Formula  Space group  Method  Remark  Result  experiment
Cr2(SO4)3  R-3  SCAN  in its own antiferromagnetic order  magnetization M 0.00 μ_B/atom  -
half-Heusler titanium cobalt antimonide  -  B3LYP  -  computed minimum vertical gap between the valence and conduction bands 2.74 eV  -
CoTa2O6  P42/mnm  RPBE  -  spin moment per Co atom 2.52 μ_B  -
ferrous metasilicate  Pbca  r²SCAN, Reuss's bound, as under hydrostatic pressure  -  bulk modulus B0 84 GPa  bulk modulus 101 GPa (ferrosilite, 298 K, adiabatic, Voigt-Reuss-Hill average)
δ-TiH2  Fm-3m  B3LYP  -  cell length a 4.424 Å  a = 4.46 Å (γ, face-centred cubic)
wolframite-type MnMoO4  P2/c  HSE06+D3  D3 may have made this false  volume 11.1 Å³ per atom  MnMoO4 (C2/m): volume 14.23 Å³/atom (diffraction)
delta-MoN  P63mc  MS2  -  ΔEf -0.46 eV/atom  MoN (phase not stated): formation enthalpy -17 kcal/mol
In4P6S18  P21/c  vdW-DF2  -  volume 25.1 Å³ per atom  volume 22.39 Å³/atom (diffraction)
LaVI5O16  P21/c  LDA  -  volume 14.1 Å³ per atom  volume 15.52 Å³/atom (293 K, diffraction)
Pd3Lu  Pm-3m  r²SCAN+D4  -  volume 16.5 Å³ per atom  volume 16.35 Å³/atom (diffraction)
hexagonal WC  P-6m2  LDA  -  c33 1022 GPa; c44 330 GPa; c66 250 GPa  C33 972 GPa (single crystal), C44 328 GPa (single crystal, ultrasonic pulse-echo)
perovskite potassium copper fluoride  I4/mcm  PBEsol  -  cell length a 5.776 Å; c-axis lattice parameter 7.835 Å  a = 4.141 Å (tetragonal polytype, I4/mcm, perovskite subcell)
NaI  Fm-3m  LDA  -  P-wave velocity 2.94 km/s; transverse sound velocity vt 1.63 km/s; θ_Debye 170 K  longitudinal speed of sound 2.72 km/s (298 K), transverse speed of sound 1.518 km/s (NaCl structure, polycrystal, derived from elastic constants and density, VRH average), Debye temperature 164 K (cubic, single crystal)
MnKCs2F6  Fm-3m  revPBE  -  spin moment per Mn atom 3.21 μ_B  -
potassium  Im-3m  RPBE  -  bulk modulus B0 3 GPa  bulk modulus 3.4 GPa (from measured elastic constants)
rutile cobalt fluoride  -  r²SCAN+U  -  bulk modulus B0 116 GPa  bulk modulus 108.7 GPa